GGA-PBE run on tetragonal TiZrSi2O8 in I-4m2 finished: calculated Eg^dir = 2.579 eV
MACE-MPA-0 (machine-learned potential) run on cubic intermetallic La3Sn in Pm-3m finished: formation enthalpy = -0.5 eV/atom
HSE run on ThPdSn in F-43m finished: calculated energy band gap = 0.6 eV
GGA-PBE run on orthorhombic BC2O in P222_1 finished: ρ_calc = 2.902 g/cc, average nearest-neighbour interatomic distance = 1.444 Å, unit-cell parameter a = 3.956 Å, unit-cell parameter b = 4.039 Å, lattice parameter c = 3.641 Å, average of the 4 shortest interatomic distances from the O site = 1.835 Å
GGA-PBE run on tetragonal Ga4AsPSb2 in P-4m2 finished: average volume per atom = 26 A^3/atom
GGA-PBE run on monoclinic indium telluride (In6Te7) in P2_1/m, pressure: 6 GPa finished: calculated energy band gap = 0.0 eV
SevenNet-l3i5 (machine-learned potential) run on monoclinic BaPI in Cc, +2.4% equibiaxial strain in (100), other strain components zero finished: strain energy = 6.114 meV/atom, average in-plane stress (tensile positive) = 0.935 GPa
optB88-vdW run on Fe2CoPdNi4 in Pmmm finished: calculated energy band gap = 0.0 eV
r²SCAN run on olivine LiMnPO4 finished: largest on-site spin moment = 4.580 μB [experimental value: ordered moment 4.29 μB (olivine, for Mn)]
GGA-PBE run on trigonal Al3As2Sb in P3m1 finished: frequency of the lowest Γ-point optical mode (negative values denote imaginary frequencies) = 53.22 cm⁻¹
GGA-PBE run on InScGaAlO6 in R3 (remark: doubtful) finished: reciprocal of the direction-averaged inverse hole effective mass = 4.407 m_0
PET-OMat-S (machine-learned potential) run on orthorhombic intermetallic CoAuIn2 in Cmmm, +3% isotropic strain within the (100) plane finished: average volume per atom = 21 A^3/atom
GGA-PBE run on orthorhombic Cs2NbPAs in Immm finished: ρ_calc = 4.047 g/cc, average nearest-neighbour interatomic distance = 2.904 Å, unit-cell parameter a = 4.935 Å, unit-cell parameter b = 5.097 Å, lattice parameter c = 15.16 Å, average of the 4 shortest interatomic distances from the Nb site = 2.508 Å
LDA run on cubic chromium aluminum nitride (Cr3AlN) in Pm-3m finished: formation enthalpy = -0.5 eV/atom
GGA-PBE run on orthorhombic lead titanium tin oxide (Pb2TiSnO6) in Pmm2 finished: reciprocal of the direction-averaged inverse hole effective mass = 0.545 m_0
GGA-PBEsol run on tetragonal chromium molybdenum oxide (Cr2MoO9) in P4/mmm, pressure: 5 GPa finished: unit-cell parameter a = 3.643 Å, lattice parameter c = 10.84 Å, ρ_calc = 3.972 g/cc, average nearest-neighbour interatomic distance = 1.798 Å, shortest center-to-vertex distance in the Mo coordination polyhedron = 1.821 Å, longest Mo bond length in the first coordination shell = 1.884 Å
PET-OMat-S (machine-learned potential) run on cubic GdNiSb finished: shear modulus (VRH average) = 54.47 GPa, Young's modulus (Voigt–Reuss–Hill average) = 134.9 GPa, C11 = 180.6 GPa, C12 = 38.39 GPa, C44 = 45.54 GPa, νH = 0.238
GGA-PBE run on orthorhombic Pb5SSe4 in Immm, uniaxial strain ∥ [001]: +2.4% finished: calculated energy band gap = 0.3 eV
WC run on GaAlN2 in R3m, -0.75% uniaxial strain along [11-20] finished: calculated energy band gap = 2.6 eV
GGA-PBEsol run on hexagonal scandium aluminum carbide (ScAl3C3) in P-6m2 (remark: without LO-TO splitting) finished: highest Γ-point phonon frequency = 715 cm⁻¹
GGA-PBEsol run on tetragonal intermetallic RuNiCuAl3 in P4mm finished: density of electronic states g(E) within roughly 0.2 eV on either side of the Fermi level = 0.379 states/eV per atom
HSE run on C, sheet, +1.5% uniaxial strain in its plane, at right angles to a shortest lattice vector finished: calculated energy band gap = 0.0 eV
RPBE run on cubic intermetallic MnNi3 in Pm-3m finished: density of electronic states g(E) within roughly 0.2 eV on either side of the Fermi level = 1.061 states/eV per atom, mean Fermi velocity ⟨vF⟩ = 2.512 10⁵ m/s, spin polarization near the Fermi level = 13.87 %, largest on-site spin moment = 2.949 μB [experimental value: ordered moment 3.18 μB (Cu3Au type, ordered, for Mn, 298 K, neutron diffraction)]
MACE-MPA-0 (machine-learned potential) run on tetragonal barium strontium hafnium oxide (BaSr2Hf3O9) in P4/mmm finished: average volume per atom = 14 A^3/atom
r²SCAN run on InSc2AlN4 in P-4m2, +1.5% biaxial strain in the (001) plane finished: strain energy = 2.089 meV/atom, average in-plane stress (tensile positive) = 1.590 GPa
PET-MAD-S 1.6 (machine-learned potential) run on body-centered cubic La finished: average volume per atom = 35 A^3/atom [experimental value: La (Fm-3m): volume 37.03 Å³/atom (diffraction)]
LDA run on hafnium sulfide (HfS2), two-dimensional structure (remark: without LO-TO splitting) finished: highest Γ-point phonon frequency = 329 cm⁻¹
r²SCAN run on tetrataenite (NiFe) finished: C12 = 71.28 GPa, C13 = 155.9 GPa, C33 = 298.4 GPa, C44 = 117.8 GPa, largest on-site spin moment = 2.898 μB, νH = 0.316 [experimental value: NiFe (alloy, Fm-3m): ordered moment 2.6 μB (for Fe, neutron diffuse scattering)]
PBE+D3 run on beta-quartz SiO2 finished: calculated energy band gap = 5.6 eV [experimental value: SiO2 (phase not stated): band gap 9.0 eV (indirect)]
vdW-DF-C09 run on Sn4Se5S3 in P3m1 finished: conduction-band effective mass = 0.30 m_0
GGA-PBE run on AuPb2Ga2 in Aea2, on the lattice of AuPb2Sn2 finished: calculated energy band gap = 0.0 eV
AM05 run on rhombohedral yttrium thallium oxide (YTlO3) in R32 finished: reciprocal of the direction-averaged inverse hole effective mass = 1.977 m_0